Calculated properties

* GaInPSb [P222<sub>1</sub>], H<sub>i</sub> (q = 0) defect, pure-element reservoirs, 32-atom supercell: r²SCAN (remark: doubtful) E<sub>f</sub> 1.00 eV
* MoW<sub>2</sub>Si<sub>6</sub> [C222], V<sub>Mo</sub> (q = 0) defect, pure-element reservoirs, 36-atom supercell: PET-OMat-S (machine-learned potential) E<sub>f</sub> 2.80 eV
* (100)-oriented TiZrSr<sub>2</sub>O<sub>6</sub> surface [I4/m], 8.4 Å slab: GGA-PBEsol mean nearest-neighbor separation 2.040 Å, slab thickness d between the centres of the outermost atoms 7.624 Å, closest atom–atom distance 1.760 Å
* (11-20)-oriented ZnCuMgO<sub>3</sub> surface [P3m1], 6.4 Å slab: PET-OMat-S (machine-learned potential) γ<sub>surf</sub> 0.89 J/m²
* 21R-SiC, B<sub>C</sub> defect (site 5 of 7), 4.76% B-doped: GGA-PBE (remark: doubtful) M<sub>tot</sub> per cell 0.178 μ_B, maximum spin magnetic moment on a single atom 0.028 μ_B
* NbHfCN [R3m], O<sub>C</sub> defect, 1 out of 7: GGA-PBEsol density of states N(E) averaged over approximately E<sub>F</sub> ± 0.4 eV 0.345 states/eV per atom
* (0001)-oriented GaVSb surface [P3<sub>1</sub>12], 6.9 Å slab: PET-OMat-S (machine-learned potential) γ<sub>surf</sub> 0.85 J/m²
* TaTiTe<sub>4</sub> [P-3m1], Mn<sub>Ti</sub> defect, 1 out of 4: rev-vdW-DF2 unit cell dimension a 3.703 Å, length of lattice vector c 13.40 Å, ⟨d<sub>NN</sub>⟩ (dopant site, 6-fold coordination) 2.695 Å, volumetric strain based on volume per atom -0.208 %
* (110)-oriented BiPtHf surface [I4mm], 9.7 Å slab: SevenNet-0 (machine-learned potential) γ<sub>surf</sub> 0.73 J/m²
* alpha-ThSi2-type LaSi<sub>2</sub>, V<sub>La</sub> (q = 0) defect, 30-atom supercell: r²SCAN mean radial shift ⟨Δr⟩ of the defect's first neighbours (negative if inward) -0.030 Å, maximum displacement of a host atom from its unrelaxed position 0.063 Å
* r-BN [R3m], ultrathin sheet, number of layers: 2: HSE06@PBE (remark: doubtful) E<sub>vac</sub> − E<sub>CBM</sub> 0.96 eV [experiment: BN (cubic, F-43m): electron affinity = -0.3 eV]
* geversite (PtSb<sub>2</sub>): r²SCAN unit cell dimension a 6.501 Å [experiment: a = 6.44 Å]
* SiGe [Pmma], neutral Ge-on-Si antisite, 32-atom cell, Ge-rich: GGA-PBE E<sub>f</sub> 0.04 eV
* (010)-oriented ordered Mg<sub>0.5</sub>Zn<sub>0.5</sub>O surface [Cmmm], 7.7 Å slab: GGA-PBE calculated band gap 0.00 eV [experiment: Mg0.5Zn0.5O (alloy, P63mc): band gap = 4.5 eV (film)]
* Ta, (111) slab, approx. thickness 13 Å, Au instead of the outermost Ta: GGA-PBEsol work function 4.65 eV
* TiRuO4 [Cmmm], (010) surface, 9.9 Å film: r²SCAN magnetization M 0.33 μB per atom